| Crystal | Space group | System | Theory | Remark | Result | experimental value |
|---|---|---|---|---|---|---|
| MnCoFe2Al8 | P4/mmm | 1 + 1 superlattice | PET-OMat-S (machine-learned potential) | - | elastic constant C44 142.1 GPa; Poisson's ratio (Hill average) 0.275; longitudinal speed of sound in a polycrystal 7.019 km/s; transverse speed of sound in a polycrystal 3.911 km/s; elastic Debye temperature 552.2 K | - |
| 2H-Ag | - | - | PET-MAD-S 1.6 (machine-learned potential) | - | elastic constant C44 24.42 GPa; Poisson's ratio (Hill average) 0.334; longitudinal speed of sound in a polycrystal 3.463 km/s; transverse speed of sound in a polycrystal 1.730 km/s; elastic Debye temperature 222.8 K | Ag (Fm-3m): longitudinal speed of sound 3.6 km/s (isotropic), transverse speed of sound 1590 m/s (from measured elastic properties), Debye temperature 225 K (bulk); Ag (fcc, Fm-3m): Poisson's ratio 0.367 |
| AuSrSi | P-6m2 | - | SevenNet-l3i5 (machine-learned potential) | - | elastic constant C44 21.37 GPa; Poisson's ratio (Hill average) 0.342; longitudinal speed of sound in a polycrystal 3.572 km/s; transverse speed of sound in a polycrystal 1.753 km/s; elastic Debye temperature 199.9 K | - |
| Co2HfGe2 | I4/mmm | - | MACE-MPA-0 (machine-learned potential) | - | elastic constant C44 77.36 GPa; highest zone-centre vibration of the computed cell 295.0 cm⁻¹; Poisson's ratio (Hill average) 0.336; longitudinal speed of sound in a polycrystal 5.050 km/s; transverse speed of sound in a polycrystal 2.512 km/s; elastic Debye temperature 343.6 K | - |
| ZnCN<sub>2</sub> | R-3m | - | DFT (PBEsol) | - | elastic constant C44 10.76 GPa; highest zone-centre vibration of the computed cell 2073 cm⁻¹; median energy of the optical transitions 6.430 eV; Poisson's ratio (Hill average) 0.378 | - |
| tetragonal SiS<sub>2</sub> | I-42d | - | optB88-vdW | - | elastic constant C44 42.82 GPa; Poisson's ratio (Hill average) 0.229; longitudinal speed of sound in a polycrystal 5.205 km/s; transverse speed of sound in a polycrystal 3.086 km/s; elastic Debye temperature 363.6 K | - |
| Cd<sub>4</sub>S<sub>2</sub>SeTe | I-4 | - | SevenNet-0 (machine-learned potential) | - | elastic constant C44 17.34 GPa; highest zone-centre vibration of the computed cell 232.1 cm⁻¹; Poisson's ratio (Hill average) 0.371; longitudinal speed of sound in a polycrystal 3.369 km/s; transverse speed of sound in a polycrystal 1.526 km/s; elastic Debye temperature 165.9 K | - |
| CsRbBr2Cl4 | R-3m | 1 + 1 superlattice | SevenNet-l3i5 (machine-learned potential) | - | elastic constant C44 1.63 GPa; Poisson's ratio (Hill average) 0.381; longitudinal speed of sound in a polycrystal 2.025 km/s; transverse speed of sound in a polycrystal 0.887 km/s; elastic Debye temperature 90.99 K | - |
| Ag<sub>2</sub>CaSrAsP | P-3m1 | superlattice with a 2 + 2 repeat | PET-OMAD-S (machine-learned potential) | - | elastic constant C44 30.15 GPa; Poisson's ratio (Hill average) 0.262; longitudinal speed of sound in a polycrystal 4.306 km/s; transverse speed of sound in a polycrystal 2.446 km/s; elastic Debye temperature 288.7 K | - |
| AlScFe<sub>6</sub>N | P4/mmm | superlattice with a 2 + 2 repeat | MACE-MPA-0 (machine-learned potential) | - | elastic constant C44 71.64 GPa; Poisson's ratio (Hill average) 0.359; longitudinal speed of sound in a polycrystal 5.750 km/s; transverse speed of sound in a polycrystal 2.699 km/s; elastic Debye temperature 399.8 K | - |
| Co<sub>2</sub>CaSiGe | I4mm | - | SevenNet-l3i5 (machine-learned potential) | - | elastic constant C44 51.53 GPa; Poisson's ratio (Hill average) 0.298; longitudinal speed of sound in a polycrystal 5.447 km/s; transverse speed of sound in a polycrystal 2.922 km/s; elastic Debye temperature 388.5 K | - |
| Hf2Zr2C2SeS | P-6m2 | 1 + 1 superlattice | PET-OMAD-S (machine-learned potential) | - | elastic constant C44 135.4 GPa; highest zone-centre vibration of the computed cell 580.6 cm⁻¹; Poisson's ratio (Hill average) 0.223; longitudinal speed of sound in a polycrystal 5.775 km/s; transverse speed of sound in a polycrystal 3.450 km/s; elastic Debye temperature 458.6 K | - |
| CdZnFr<sub>2</sub>As<sub>2</sub> | P-6m2 | superlattice with a 1 + 1 repeat | HSE06 hybrid DFT | - | elastic constant C44 10.72 GPa; Poisson's ratio (Hill average) 0.252; longitudinal speed of sound in a polycrystal 2.839 km/s; transverse speed of sound in a polycrystal 1.635 km/s; elastic Debye temperature 165.9 K | - |
| VSr<sub>2</sub>O<sub>3</sub> | P-3m1 | - | MACE-MPA-0 (machine-learned potential) | not the ground state | elastic constant C44 80.56 GPa; highest zone-centre vibration of the computed cell 432.5 cm⁻¹; Poisson's ratio (Hill average) 0.235; longitudinal speed of sound in a polycrystal 6.267 km/s; transverse speed of sound in a polycrystal 3.688 km/s; elastic Debye temperature 496.3 K | - |
| Hf2Cu2SnSiP2 | P-4m2 | - | PET-MAD-S 1.6 (machine-learned potential) | - | elastic constant C44 67.39 GPa; Poisson's ratio (Hill average) 0.262; longitudinal speed of sound in a polycrystal 5.027 km/s; transverse speed of sound in a polycrystal 2.856 km/s; elastic Debye temperature 375.2 K | - |
| Zn<sub>4</sub>SeTe<sub>3</sub> | R3m | - | MACE-MPA-0 (machine-learned potential) | - | elastic constant C44 18.34 GPa; highest zone-centre vibration of the computed cell 204.2 cm⁻¹; Poisson's ratio (Hill average) 0.305; longitudinal speed of sound in a polycrystal 3.759 km/s; transverse speed of sound in a polycrystal 1.990 km/s; elastic Debye temperature 217.3 K | - |
| Ru2Ni4Al2C | P4/mmm | - | PET-OMat-S (machine-learned potential) | - | elastic constant C44 109.4 GPa; highest zone-centre vibration of the computed cell 691.5 cm⁻¹; Poisson's ratio (Hill average) 0.306; longitudinal speed of sound in a polycrystal 6.203 km/s; transverse speed of sound in a polycrystal 3.280 km/s; elastic Debye temperature 480.1 K | - |
| NiCoIr<sub>2</sub> | I-4m2 | - | PET-OMat-S (machine-learned potential) | - | elastic constant C44 159.5 GPa; Poisson's ratio (Hill average) 0.274; longitudinal speed of sound in a polycrystal 4.976 km/s; transverse speed of sound in a polycrystal 2.775 km/s; elastic Debye temperature 394.9 K | - |
| Al<sub>4</sub>Co<sub>2</sub>Mn | P4/mmm | - | PET-OMat-S (machine-learned potential) | not the ground state | elastic constant C44 93.72 GPa; highest zone-centre vibration of the computed cell 400.0 cm⁻¹; Poisson's ratio (Hill average) 0.261; longitudinal speed of sound in a polycrystal 7.016 km/s; transverse speed of sound in a polycrystal 3.987 km/s; elastic Debye temperature 556.8 K | - |
| Co<sub>2</sub>TiAs<sub>2</sub> | P-3m1 | - | SevenNet-l3i5 (machine-learned potential) | - | elastic constant C44 41.79 GPa; highest zone-centre vibration of the computed cell 279.5 cm⁻¹; Poisson's ratio (Hill average) 0.386; longitudinal speed of sound in a polycrystal 4.724 km/s; transverse speed of sound in a polycrystal 2.035 km/s; elastic Debye temperature 279.1 K | - |
| Pt<sub>3</sub>TaMg<sub>2</sub> | P4/mmm | - | PET-MAD-S 1.6 (machine-learned potential) | - | elastic constant C44 86.46 GPa; Poisson's ratio (Hill average) 0.275; longitudinal speed of sound in a polycrystal 3.957 km/s; transverse speed of sound in a polycrystal 2.204 km/s; elastic Debye temperature 291.4 K | - |
| CoMoAs2 | P63/mmc | - | MACE-MPA-0 (machine-learned potential) | - | elastic constant C44 126.3 GPa; Poisson's ratio (Hill average) 0.289; longitudinal speed of sound in a polycrystal 5.967 km/s; transverse speed of sound in a polycrystal 3.252 km/s; elastic Debye temperature 437.0 K | - |
| SnGeSTe | R3m | - | MACE-MPA-0 (machine-learned potential) | - | elastic constant C44 15.85 GPa; highest zone-centre vibration of the computed cell 199.4 cm⁻¹; Poisson's ratio (Hill average) 0.317; longitudinal speed of sound in a polycrystal 3.194 km/s; transverse speed of sound in a polycrystal 1.655 km/s; elastic Debye temperature 182.9 K | - |
| Mn<sub>6</sub>O | P-31m | - | MACE-MPA-0 (machine-learned potential) | - | elastic constant C44 60.84 GPa; highest zone-centre vibration of the computed cell 456.1 cm⁻¹; Poisson's ratio (Hill average) 0.234; longitudinal speed of sound in a polycrystal 5.115 km/s; transverse speed of sound in a polycrystal 3.016 km/s; elastic Debye temperature 384.7 K | - |
| NbAs | I4<sub>1</sub>md | - | r2SCAN meta-GGA | - | elastic constant C44 91.47 GPa; Poisson's ratio (Hill average) 0.264; longitudinal speed of sound in a polycrystal 6.144 km/s; transverse speed of sound in a polycrystal 3.479 km/s; elastic Debye temperature 442.9 K | Debye temperature 450 K (Weyl semimetal phase, single crystal, calorimetric, thermal relaxation calorimetry) |
| SrGeN | P4/nmm | - | MACE-MPA-0 (machine-learned potential) | - | elastic constant C44 15.69 GPa; highest zone-centre vibration of the computed cell 710.1 cm⁻¹; Poisson's ratio (Hill average) 0.286; longitudinal speed of sound in a polycrystal 4.287 km/s; transverse speed of sound in a polycrystal 2.348 km/s; elastic Debye temperature 291.3 K | - |
| Ni<sub>3</sub>Cr | P4/mmm | - | PET-OMat-S (machine-learned potential) | - | elastic constant C44 131.7 GPa; Poisson's ratio (Hill average) 0.311; longitudinal speed of sound in a polycrystal 6.132 km/s; transverse speed of sound in a polycrystal 3.211 km/s; elastic Debye temperature 483.1 K | - |
| BiSeCl | P6<sub>3</sub>mc | - | PET-OMat-S+D3(BJ) (machine-learned potential) | - | elastic constant C44 8.96 GPa; Poisson's ratio (Hill average) 0.286 | - |
| Pd<sub>2</sub>S | P6<sub>3</sub>/mmc | - | PET-MAD-S 1.6 (machine-learned potential) | - | elastic constant C44 47.70 GPa; Poisson's ratio (Hill average) 0.403; longitudinal speed of sound in a polycrystal 4.663 km/s; transverse speed of sound in a polycrystal 1.882 km/s; elastic Debye temperature 252.2 K | - |
| wurtzite MgO | P6<sub>3</sub>mc | - | DFT (PBEsol) | - | elastic constant C44 60.80 GPa; Poisson's ratio (Hill average) 0.336; longitudinal speed of sound in a polycrystal 7.701 km/s; transverse speed of sound in a polycrystal 3.825 km/s; elastic Debye temperature 560.5 K | MgO (Fm-3m): longitudinal speed of sound 9.65 km/s (295 K, Voigt-Reuss-Hill average of measured elastic constants); MgO (cubic, Fm-3m): Debye temperature 950 K (single crystal); MgO (periclase, Fm-3m): transverse speed of sound 6.01 km/s (298 K, isotropic average from elastic moduli); MgO (phase not stated): Poisson's ratio 0.18 (zero pressure) |
| TaYN<sub>2</sub> | P6<sub>3</sub>/mmc | - | MACE-MPA-0 (machine-learned potential) | - | elastic constant C44 146.1 GPa; highest zone-centre vibration of the computed cell 590.6 cm⁻¹; Poisson's ratio (Hill average) 0.259; longitudinal speed of sound in a polycrystal 6.769 km/s; transverse speed of sound in a polycrystal 3.859 km/s; elastic Debye temperature 557.8 K | - |
| Ag2ZnGeTe4 | I-4 | - | PET-OMat-S (machine-learned potential) | - | elastic constant C44 20.75 GPa; Poisson's ratio (Hill average) 0.332; longitudinal speed of sound in a polycrystal 3.250 km/s; transverse speed of sound in a polycrystal 1.630 km/s; elastic Debye temperature 172.4 K | - |